Simulation summary

HSE06 run on GaRhRuMn (R3m), at 6 GPa finished: average volume per atom = 13.2 A^3/atom
LDA run on BiCl3 (Pmmn) finished: average volume per atom = 26.2 A^3/atom [measured: BiCl3 (Pna21): volume = 27.58 Å³/atom (diffraction)]
PBEsol run on MnFe3Si4 (R3) finished: average volume per atom = 10.8 A^3/atom
r2SCAN+D4 run on C7H6N4S (P-1), at 0.5 GPa finished: average volume per atom = 10.3 A^3/atom [measured: C7H6N4S (P-1) at ambient pressure: volume = 11.13 Å³/atom (100 K, diffraction)]
HSE06+D3 run on C5H5FIN (P2_1/m), at 4.5 GPa finished: average volume per atom = 10.7 A^3/atom
BEEF-vdW run on InFeRuNb (F-43m) finished: average volume per atom = 15.5 A^3/atom
mBEEF run on V2Cu5Ni (P-4m2) finished: average volume per atom = 11.6 A^3/atom
LDA run on C2H5F6N2Sb (P2_1/c) finished: average volume per atom = 10.0 A^3/atom [measured: volume = 11.39 Å³/atom (143 K, diffraction)]